First-principles data

crystal & symmetry & case & method & remark & result & experiment \\
\hline
Mg2Bi & P6/mmm & - & DFT-LDA & doubtful & lowest optical phonon frequency at Γ (imaginary shown as negative) 67.03 cm⁻¹ & - \\
ordered PbZr0.5Ti0.5O3 & R3m & - & GGA-PBE & - & atomic volume 13.9 Å³/atom & - \\
TaNbCN & Cm & at 1.5 gigapascals & PET-OMAD-S (machine-learned potential) & - & atomic volume 10.9 Å³/atom & - \\
ordered In0.375Ga0.375Al0.25As & P3m1 & - & GFN1-xTB (tight binding) & without LO-TO splitting & highest Γ-point phonon frequency 338 cm⁻¹ & - \\
cubic zinc hexafluorozirconate & - & with the lattice vectors of NiZrF6 & GGA-PBE & - & K0 91 GPa & - \\
K2Ag2SeTe & P4mm & +2.4% uniaxial strain along [001], other dimensions held & HSE06@PBE & - & calculated direct band gap 1.350 eV & - \\
O3-NaScO2 & - & under biaxial strain of +3% in the (0001) plane & GGA-PBEsol & - & atomic volume 12.2 Å³/atom & unstrained NaScO2 (R-3m): volume 11.77 Å³/atom (diffraction) \\
YAlS3 & Imma & - & WC & doubtful: it includes the strain energy of another functional's geometry & E_f -1.59 eV atom⁻¹ & - \\
ordered Zr0.5Ti0.5O2 & P-4m2 & - & DFT-LDA & - & E_f -3.65 eV atom⁻¹ & ZrTiO4 (alloy, Pbcn): formation enthalpy -2024 kJ/mol (298.15 K, oxide-melt solution calorimetry) \\
Nb3CN2 & P-3m1 & - & GGA-PBEsol & - & unit-cell parameter a 3.104 Å; lattice parameter c 7.678 Å; calculated density 8.263 g/cm^3; average nearest-neighbor distance 2.190 Å & - \\
Ni3Fe & R-3m & under biaxial strain of +3% in the (0001) plane & LAK & - & DOS within ~0.2 eV of EF 0.914 states/eV per atom; mean Fermi speed 3.637 10⁵ m/s; spin polarization P close to the Fermi level -72.32 %; largest atomic spin magnetic moment 2.965 Bohr magnetons & unstrained Ni3Fe (Cu3Au type, Pm-3m): ordered moment 2.97 μB (for Fe, ordered, neutron diffraction) \\
NaAg4Sb2 & R-3m & ε_[1-100] = -1.5%, uniaxial & GGA-PBEsol & - & DOS within ~0.2 eV of EF 0.283 states/eV per atom; strain energy per atom 0.750 meV/atom; longitudinal stress in uniaxial tension (+) or compression (−) -0.775 GPa & - \\
VPBr & - & sheet, +2% biaxial strain in its plane & GGA-PBE & doubtful & work function Φ 3.97 eV & - \\
K3W4O12 & Im-3m & - & MACE-MPA-0 (machine-learned potential) & - & atomic volume 13.3 Å³/atom & - \\
MoPb2 & P6_222 & - & PET-MAD-S 1.6 (machine-learned potential) & - & lowest optical phonon frequency at Γ (imaginary shown as negative) 32.39 cm⁻¹ & - \\
HfPI & P3m1 & - & r²SCAN+rVV10 & - & atomic volume 27.4 Å³/atom & - \\
ordered LuTa0.5Nb0.5O4 & C2 & - & SevenNet-l3i5 (machine-learned potential) & - & E_f -3.20 eV atom⁻¹ & - \\
Cu3SbTe4 & Pm-3m & - & PET-OMat-S (machine-learned potential) & without LO-TO splitting & highest Γ-point phonon frequency 204 cm⁻¹ & - \\
K3P & P63/mmc & +1.8% shear strain between [1-100] and [0001] & GGA-PBE & - & average nearest-neighbor distance 3.310 Å; smallest first-neighbour distance of phosphorus 3.300 Å; first-shell P bond distance (max.) 3.765 Å & - \\
ordered Zr0.5Ti0.5As & P3m1 & ordered P3m1 structure with 32% unlike-atom pairs & BLYP & - & DOS within ~0.4 eV of EF 0.557 states/eV per atom; energy relative to the P-6m2 ordering with 27% unlike pairs -0.150 meV/atom & - \\
Hf2NbVN4 & C2/m & ε_[010] = -0.8%, uniaxial & SevenNet-l3i5 (machine-learned potential) & - & strain energy per atom 0.529 meV/atom; longitudinal stress in uniaxial tension (+) or compression (−) -1.941 GPa & - \\
TiSi2O6 & C2 & - & MACE-MPA-0 (machine-learned potential) & - & atomic volume 15.2 Å³/atom & - \\
AgNiSn & I4/mmm & - & PET-OMat-S (machine-learned potential) & - & shear modulus (VRH average) 35.68 GPa; polycrystalline Young's modulus (Hill) 96.07 GPa; elastic stiffness constant C11 137.4 GPa; elastic stiffness constant C12 100.4 GPa; elastic stiffness constant C13 77.46 GPa; elastic stiffness constant C33 151.8 GPa & - \\
CaMgTe4 & P2_1/c & - & LAK & - & E_f -0.87 eV atom⁻¹ & - \\
Y2InN3 & P-3m1 & with the lattice vectors of Sc2InN3 & GGA-PBEsol & - & shear modulus (VRH average) 152.4 GPa; polycrystalline Young's modulus (Hill) 396.2 GPa; elastic stiffness constant C11 546.4 GPa; elastic stiffness constant C12 221.0 GPa; elastic stiffness constant C13 239.1 GPa & - \\
ordered W0.25Mo0.75 & C2/m & under biaxial strain of -1.5% in the (010) plane & r²SCAN & - & unit-cell parameter a 9.345 Å; b 4.522 Å; lattice parameter c 6.226 Å; calculated density 12.63 g/cm^3; average nearest-neighbor distance 2.695 Å; smallest first-neighbour distance of molybdenum 2.694 Å & - \\
In2AlP2Sb & I-4m2 & (001) in-plane biaxial strain of +1.5%, no out-of-plane cell relaxation & GGA-PBE & - & strain energy per atom 4.526 meV/atom; mean in-plane normal stress in the tension-positive convention 1.772 GPa & - \\
GeSnSe4 & - & sheet, +3.2% biaxial strain in its plane & PBE0@PBE & - & calculated direct band gap 1.740 eV & - \\
ordered WS1.5Se0.5 & P3m1 & - & optB88-vdW & - & E_f -0.91 eV atom⁻¹ & - \\
SnSi5C6 & Pm & - & GFN1-xTB (tight binding) & without LO-TO splitting & highest Γ-point phonon frequency 835 cm⁻¹ & - \\
ordered Hf0.5Ti0.5Ge0.5Si1.5 & C2 & +3% [001]/[010] shear strain & PET-OMat-S (machine-learned potential) & - & strain energy per atom 3.077 meV/atom; shear stress 2.096 GPa & - \\
MnFeCo6 & P4/mmm & - & GGA-PBEsol & - & DOS within ~0.2 eV of EF 1.408 states/eV per atom; spin polarization P close to the Fermi level -29.61 %; largest atomic spin magnetic moment 2.606 Bohr magnetons & - \\